Simulation summary

* MnNi2Li (Fm-3m, No. 225), fixed MnPd2Li cell: MACE-MPA-0 (machine-learned potential) longitudinal speed of sound in a polycrystal 3.662 km/s, transverse speed of sound in a polycrystal 2.172 km/s, elastic Debye temperature 294.6 K
* InGa3Al2N6 (C222), -1% biaxial strain in the (001) plane: PET-OMAD-S (machine-learned potential) volume 11.6 Å³/atom
* LaNiRuGe2 (I-4m2, No. 119): HSE12 volume 17.8 Å³/atom
* RuCuAl4 (P4/mmm, No. 123), (001)-plane biaxial strain: +2.25%, cell clamped out of plane: MS2 calculated band gap 0.00 eV
* Pt5Cu (P-6m2, No. 187): EAM (force field) shear modulus (Hill average) 55.26 GPa, Young's modulus (Hill average) 153.4 GPa, elastic constant C11 360.0 GPa, elastic constant C12 231.1 GPa, elastic constant C13 167.4 GPa, elastic constant C33 264.2 GPa
* Cs2CdSnTeSe3 (P21, No. 4): r2SCAN+D3(BJ)-ATM mean electron mass 0.92 m_e
* O1-NiO2 (P-3m1), -1.5% uniaxial strain along [0001]: optB86b-vdW (remark: doubtful: it relaxed to a cell whose proportions differ from the given one's by over 8%) volume 9.7 Å³/atom
* strontium zinc oxide (R-3m, No. 166), -1% (10-10) biaxial strain: DFT (r2SCAN) calculated smallest direct gap 3.373 eV; vs experiment: SrZnO2 (Pnma): band gap 3.95 eV (nanostructure, optical absorption edge)
* vanadium monoxide (P63mc, No. 186): DFT (PBEsol) density of states within about 0.4 eV of the Fermi level 1.030 states/eV per atom, energy relative to the R-3m structure -11.33 meV/atom
* WNi7 (P-6m2, No. 187): DFT (r2SCAN) density of states within about 0.2 eV of the Fermi level 0.910 states/eV per atom
* Ni4Cu5Sn3 (P3m1, No. 156): HSE03 calculated band gap 0.00 eV
* C20H10N4S2 (P-1, No. 2), 1 GPa: HSE06+D3(BJ) (remark: doubtful: the cell isn't fully relaxed) calculated smallest direct gap 1.387 eV
* CaCu3O4 (Cmmm, No. 65), -0.5% strain applied along the [010] axis: MACE-MPA-0 (machine-learned potential) volume 12.3 Å³/atom
* In2Al2NAs3 (Amm2, No. 38): DFT (r2SCAN) lattice constant a 4.012 Å, lattice constant b 7.856 Å, lattice constant c 11.05 Å, density 4.982 g/cm³, mean distance to the nearest neighbour 2.267 Å, shortest distance from As to its first shell of neighbours 2.452 Å
* BaSrFe2O6 (P4/mmm, No. 123), magnetic moments in a 120° spiral: DFT (PBEsol) (remark: doubtful) energy relative to the parallel start 30.61 meV per Fe atom
* PdCdIn4 (P4/mmm, No. 123): PET-OMat-S (machine-learned potential) (remark: without LO-TO splitting) top optical phonon 143 cm-1
* oxygen (P42/mnm, No. 136): vdW-DF-cx largest spin moment on one atom 1.000 μB
* C23H12F3NO6S4 (P-1): rVV10 longest distance from O to its first shell of neighbours 1.459 Å
* TaMoFe4 (P-3m1, No. 164), +2.4% (0001) biaxial strain: PBEsol+DMFT calculated band gap 0.00 eV
* Ba2ScBiPb2O9 (Cmmm, No. 65): DFT (r2SCAN) volume 15.0 Å³/atom
* NbSn2S6 (P-31m): hybrid DFT (HSE06) calculated band gap 0.00 eV
* VW4Ge3 (I4/mcm), +0.75% biaxial strain in the (001) plane: DFT (r2SCAN) (remark: doubtful: the average over energy may be far from the value at the Fermi level itself, and can even change the other way) density of states within about 0.4 eV of the Fermi level 0.496 states/eV per atom
* RbLiTiF6 (P312, No. 149): r2SCANh volume 15.7 Å³/atom
* Li6Mn5SbO12 (C2/m, No. 12): PBE+U net moment 0.92 μB/atom
* Nb2NiPt (P2/m, No. 10): DFT (r2SCAN) lattice constant a 4.927 Å, lattice constant b 2.759 Å, lattice constant c 8.960 Å, density 11.99 g/cm³, mean distance to the nearest neighbour 2.666 Å, β of the conventional cell 90.40 °
* C6H16Cu2N2O12 (P-1), at 1.5 GPa: HSE06+D3(BJ) volume 8.5 Å³/atom; vs experiment: C6H16Cu2N2O12 (P-1) at ambient pressure: volume 9.22 Å³/atom (293 K, diffraction)
* Pt2Al (Pmma, No. 51), +3% (001) biaxial strain: DFT (r2SCAN) lattice constant a 16.86 Å, lattice constant b 4.041 Å, lattice constant c 5.342 Å, density 15.22 g/cm³, mean distance to the nearest neighbour 2.604 Å, shortest distance from Al to its first shell of neighbours 2.556 Å; vs experiment: Pt2Al (Pmma): a = 16.297, b = 3.921, c = 5.439 Å (on the paper's own axes)
* EuCrSb3 (Pbcm, No. 57): PBE+U net moment 1.01 μB/atom
* CuMn2InS4 (I-42m): DFT (PBEsol) energy of formation -0.54 eV/atom
* SiGe5N8 (Pm, No. 6), [001], [010] shear strain component = +5.4%: DFT (r2SCAN) energy relative to the unstrained cell 8.479 meV/atom, shear stress 4.157 GPa
* TiTa2Mo5 (I4/mmm, No. 139), uniaxially strained by +1.6% along [110], zero transverse strain: EAM (force field) energy relative to the unstrained cell 4.527 meV/atom, uniaxial stress, positive in tension 5.478 GPa
* Mo3MnIr4 (Cmmm, No. 65): PBEsol+DMFT largest lasting moment of a d shell in the paramagnet 2.109 μB, largest instantaneous moment of a d shell 2.826 μB